Rb2TeS2 (Cmc21), +2% biaxial strain in the (001) plane by HSE -> calculated Eg^dir 1.973 eV
CuPS3 (P42/mnm), 8 GPa by HSE -> calculated Eg^dir 2.251 eV; vs measured: CuPS3 (P42/mnm) at ambient pressure: band gap = 2.2 eV (298 K, UV-vis diffuse reflectance)
MgAl2O4 (Cmcm), +1% uniaxial strain along [001] by r2SCANh -> calculated Eg^dir 7.001 eV
WBaSe4 (I41/amd), +2% isotropic strain within the (001) plane by AM05 -> calculated Eg^dir 1.137 eV
Sr4Ta2O9 (P63/m) by GGA-PBEsol -> calculated Eg^dir 4.408 eV
HfZrS2Se2 (Cm), +3% uniaxial strain along [010], other dimensions held by r2SCAN+rVV10 -> calculated Eg^dir 1.083 eV
Ba2LaTaO6 (C2/m) by DSH -> calculated Eg^dir 6.434 eV
chalcopyrite InAgSe2 (I-42d) by r2SCANh -> calculated Eg^dir 0.985 eV; vs measured: band gap = 1.24 eV (chalcopyrite, 300 K)